DFT results

At the GW (G0W0@PBE) level, Mg3ZnO4 (space group Pm-3m) (-1.2% uniaxial strain along [111]) shows a theoretical bandgap energy of 4.5 eV. At the HSE06@PBE level, tetragonal CsPbI3 (space group I4/mcm) (uniaxial strain ε = +3.6% along [100]) shows a theoretical bandgap energy of 1.9 eV. At the DFT-PBEsol level, cubic Na3CuCl4 (space group P-43m) shows a theoretical bandgap energy of 1.7 eV. According to PBE+D3(BJ), trigonal ordered WSe1.25Te0.75 (space group P3m1) (under biaxial strain of -3.6% in the (0001) plane, other dimensions fixed) has a theoretical bandgap energy of 0.6 eV. According to DFT-r2SCAN, Ti4Pt3NiGe4 (space group R3m) (-1.5% biaxial strain in the (0001) plane) has a theoretical bandgap energy of 0.9 eV. According to HSE06@PBE, clinopyroxene MgGeO3 (space group C2/c) (at 4.5 GPa) has a theoretical bandgap energy of 4.3 eV. Experimentally, MgGeO3 (Pbca) at ambient pressure has an optical gap of 5.68 eV (polycrystal, 295 K, diffuse reflectance). At the GW (G0W0@PBE) level, CsRbCl2 (space group P-3m1) (+2% biaxial strain in the (0001) plane) shows a theoretical bandgap energy of 7.6 eV. According to B3LYP, Cs4WTeO6 (space group P3) (+6.75% shear strain between [1-100] and [11-20]) has a theoretical bandgap energy of 3.8 eV. According to DFT-PBEsol, tetragonal ordered Sc0.6In0.4N (space group I4/mmm) (-3% equibiaxial strain in (001)) (remark: doubtful: the gap is so narrow that the bands may be crossed or inverted) has a theoretical bandgap energy of 0.1 eV. At the DFT-r2SCAN level, rhombohedral Sc2In2Al3N7 (space group R3m) (-3% equibiaxial strain in (0001)) shows a theoretical bandgap energy of 1.0 eV. At the DFT-PBE level, tetragonal Pd5InAs (space group P4/mmm) (+3% equibiaxial strain in (001)) shows a theoretical bandgap energy of 0.0 eV. According to WC, orthorhombic ordered Si0.5Ge0.5O2 (space group Cmmm) (+3% [001] uniaxial strain, lateral dimensions fixed) has a theoretical bandgap energy of 2.1 eV.